DFT-r2SCAN predicts that trigonal MnLiTlRbH6 in P3m1, trigonal has an energy of formation of -0.12 eV/atom.

DFT (LDA) predicts that Cl substituting for S (site 2 of 10) in CuZn3InS5 in P1 (10% Cl) has a calculated widest gap near the Fermi level of 0.277 eV and a calculated gap between filled and empty levels of 0.000 eV.

DFT-PBEsol gives a neutral Ir-site vacancy (site 2 of 4) in tetragonal Ir9FeV2 in P4/mmm, tetragonal (48-atom supercell) (remark: not the ground state) a mean outward shift of the defect site's first shell of neighbours of -0.025 Å and a largest shift of a host atom of 0.034 Å.

DFT-PBEsol gives a (100) slab of tetragonal AlAg2BSe4 in I-4, tetragonal (t_film = 14.4 Å) an ionization energy of 5.55 eV.

DFT-PBEsol predicts that tetragonal AlPu3 in P4mm, tetragonal has a density of states within about 0.4 eV of the Fermi level of 2.461 states/eV per atom and a largest spin moment on one atom of 3.553 μB.

PET-OMat-S (machine-learned potential) gives neutral H at an interstitial site in tetragonal SnSi5C6 in P-4m2, tetragonal (supercell size: 48 atoms, reference: pure elements) a defect formation energy of 1.30 eV.

DFT-HSE06 predicts that a sheet of MoTe2 in P-6m2 (2 layers) has a calculated band gap of 1.45 eV. Experiment gives MoTe2 (P63/mmc) an optical gap of 1.19 eV (film, 1 layer, 2 K, photoluminescence).

DD-r2SCANH predicts that Bi on the Sn site in tetragonal Sn6SiO8 in I-4m2, tetragonal (1/12 substitution) (remark: doubtful: a hybrid seldom loses a moment, so this one has probably kept a false state from its start) has a calculated widest gap near the Fermi level of 1.151 eV, a calculated gap between filled and empty levels of 0.000 eV, a net spin moment of the cell of 0.000 μB and a largest spin moment on one atom of 0.000 μB.

MS2 gives Ga substituting for V in alpha-V2O5 in Pmmn (1 in 8) a net spin moment of the cell of 2 μB and a largest spin moment on one atom of 1.301 μB.

r2SCAN+SOC predicts that a (10-10) slab of hexagonal RuB in P6_3/mmc, hexagonal (t_film = 12.3 Å) (remark: doubtful: it includes the strain energy of another functional's geometry) has a surface energy of 2.20 J/m2.

DFT-PBEsol gives Pb on the vanadium site in corundum-type V2O3 (1/16 substitution) (remark: doubtful) a substitution energy of 5.28 eV.

DFT-PBEsol predicts that a neutral Al-site vacancy in orthorhombic AlIn2N2As in Imm2, orthorhombic (supercell size: 30 atoms, reference: pure elements) has a defect formation energy of 3.97 eV.

r2SCAN+D3(BJ) predicts that a (100) slab of orthorhombic Mg2BaO3 in Immm, orthorhombic (t_film = 8.9 Å) has an electron affinity of 1.48 eV.

LAK gives cubic CdAl3Pd12 in Im-3m, cubic a calculated band gap of 0.00 eV.

TM gives a neutral S-site vacancy (site 3 of 4) in monoclinic Pt2SnNbS8 in C2/m, monoclinic (supercell size: 24 atoms, reference: pure elements) (remark: doubtful: it includes the strain energy of another functional's geometry) a defect formation energy of 2.33 eV.

r2SCAN+SOC gives hexagonal GaPt2La in P6_3/mmc, hexagonal (remark: doubtful: it includes the strain energy of another functional's geometry) an energy of formation of -1.04 eV/atom.

DFT-PBEsol gives orthorhombic Ni5Pd2Co in Immm, orthorhombic a longitudinal speed of sound in a polycrystal of 5.467 km/s, a transverse speed of sound in a polycrystal of 2.536 km/s and an elastic Debye temperature of 374.6 K.

SG4 gives a neutral Ge-site vacancy in tetragonal Sr5Ge2Si in I4/mcm, tetragonal (32-atom supercell) a density of states within about 0.4 eV of the Fermi level of 0.437 states/eV per atom.

r2SCAN+SOC predicts that a (010) slab of monoclinic Sc6Te2Se in C2/m, monoclinic (t_film = 7.6 Å) (remark: doubtful: it includes the strain energy of another functional's geometry) has a surface energy of 1.15 J/m2.

SG4 gives TiMoGa in I4mm a density of states within about 0.4 eV of the Fermi level of 0.926 states/eV per atom.

MGGAC gives a (010)-oriented slab of MoW2Nb (slab thickness of about 9 Å, surface indexed in the ordered cell) a work function of 4.71 eV.

HSEsol predicts that orthorhombic Cu6Sc5Mg in Immm, orthorhombic has a density of states within about 0.4 eV of the Fermi level of 0.524 states/eV per atom.

DFT-PBEsol predicts that a (001) slab of orthorhombic AuNa2RbO2 in Pnnm, orthorhombic (t_film = 10.1 Å) has a surface energy of 0.60 J/m2.

DFT-r2SCAN predicts that Pt on the Ni site in Heusler Ni2LiGe in Fm-3m, cubic (1/16 substitution) has a substitution energy of -0.43 eV.